Calculated properties

## CaMgGe (space group #216)
r²SCAN results
remark: without LO-TO splitting
maximum zone-center phonon frequency (no LO-TO splitting): 228 cm⁻¹

## fluorite-type PtAl2 (space group Fm-3m), (111) surface, 17.0 Å film
PBEsol results
workfunction: 4.2 eV

## TaNbC(11-20) surface (space group #156), 4.7 Å thick
PBEsol results
average nearest-neighbor distance: 2.092 Å
z_max − z_min of the slab's atomic positions: 2.965 Å
smallest interatomic separation: 2.063 Å

## WMoS3Se (space group Pm), sheet, 1 layer
optB86b-vdW results
remark: doubtful
conduction band minimum below the vacuum level: 4.3 eV

## NbSnS4, 2D sheet
RPBE results
workfunction: 5.6 eV

## Sc3InGa2N6 (space group #12)
MACE-MPA-0+D3(BJ) (machine-learned potential) results
atomic volume: 11 Å³/atom

## baddeleyite-type TiO2(001) surface, 10.0 Å thick
r²SCAN results
conduction band minimum below the vacuum level: 4.8 eV
observed: TiO2 (rutile, P42/mnm): electron affinity 3.9 eV (approximate)

## ScTaC2(11-20) surface (space group #166), 9.5 Å thick
PBEsol results
near-Fermi-level density of states (DOS, window half-width ≈ 0.2 eV): 0.287 states/eV per atom

## TiCoCuAl(110) surface (space group #25), 6.5 Å thick
r²SCAN results
average nearest-neighbor distance: 2.397 Å
z_max − z_min of the slab's atomic positions: 4.642 Å
smallest interatomic separation: 2.345 Å

## CoNi2 (space group #12)
PBEsol results
formation energy: 0.0 eV per atom

## Mg2SnGeO6 (space group R3)
r²SCAN results
formation energy: -2.4 eV per atom

## Pt2GeSi(100) surface (space group #31), 7.3 Å thick
r²SCAN results
surface energy per unit area: 1.4 J/m2

## YTiO3 (space group #161)
PBE results
calculated band gap Eg: 0.0 eV
observed: YTiO3 (Pnma): band gap 0.6 eV (single crystal, 4 K, absorption onset)

## CoPdGeSi (space group #4)
PBEsol results
a-axis length: 4.695 Å
b: 4.691 Å
lattice parameter c: 4.719 Å
density: 8.503 g/cm³
average nearest-neighbor distance: 2.402 Å
conventional unit cell angle β: 90.61 °

## Hf2TiC3(10-10) surface (space group #164), 11.1 Å thick
PBEsol results
near-Fermi-level density of states (DOS, window half-width ≈ 0.2 eV): 0.458 states/eV per atom

## TaNbN (space group #157), F_N (site 2 of 2), site fraction 1/9
PBEsol results
substitutional energy: 3.1 eV

## InAl5P6 (space group #156), C_P (site 3 of 6), 4.17% C doping
RPBE results
calculated largest Eg near the Fermi energy: 1.219 eV
calculated HOMO-LUMO gap: 0.000 eV

## Pt8GeSi3 (space group #10), neutral V_Pt (next to 1 Ge, 6 Pt and 3 Si), 24-atom simulation cell, with respect to the elemental phases
PBEsol results
energy of formation: 1.7 eV

## Ir2PtPd2Ni3Si4 (space group Pm)
PBE results
formation energy: -0.6 eV per atom

## Mn2GaAl(110) surface (space group #47), 6.5 Å thick
PBE results
calculated band gap Eg: 0.0 eV

## SnBi(001) surface (space group #64), 9.7 Å thick
PBE results
remark: doubtful: it includes the strain energy of another functional's geometry
surface energy per unit area: 0.4 J/m2

## B2O3-I, neutral B_i, 45 atoms/cell
HSE06@PBE results
calculated HOMO-LUMO gap: 2.319 eV
total magnetic moment per cell: 1 μB
largest atomic spin magnetic moment: 0.104 μB

## Si3GeO8 (space group P1)
r²SCAN results
calculated largest Eg near the Fermi energy: 5.542 eV
calculated HOMO-LUMO gap: 5.542 eV

## NbS2 (space group #194), 2D sheet, number of layers: 2
LDA results
near-Fermi-level density of states (DOS, window half-width ≈ 0.2 eV): 0.828 states/eV per atom

## MoSeTe (space group P-6m2), Bi substituting for Te, 1 in 8
r²SCAN+rVV10 results
remark: doubtful: it includes the strain energy of another functional's geometry
substitutional energy: 1.4 eV

## PdTe2 (space group P-3m1), (11-20) surface, 6.1 Å film
PBEsol results
workfunction: 4.9 eV

## HfTiO4(001) surface (space group #4), 15.1 Å thick
PBEsol results
valence band maximum below the vacuum level: 4.4 eV

## GaAs(110) surface, 22.0 Å thick
HSE06 results
calculated minimum vertical band gap: 1.556 eV
observed: bulk GaAs (zincblende, F-43m): band gap 1.42 eV (300 K, spectroscopic ellipsometry)

## YNi2Rh3 (space group #65)
SevenNet-l3i5 (machine-learned potential) results
formation energy: -0.3 eV per atom

## Ti2CN(110) surface (space group #123), 6.4 Å thick
LDA results
calculated band gap Eg: 0.0 eV

## α-Ga2O3 (space group R-3c), (0001) surface, 9.0 Å film
HSE06@PBE results
calculated minimum vertical band gap: 4.674 eV
observed: bulk Ga2O3 (corundum, R-3c): smallest direct gap 5.32 eV

## Sb2SeSI2 (space group Pmc21)
PBE+D3(BJ) results
remark: doubtful
hole effective mass (harmonic mean over directions): 0.743 m_0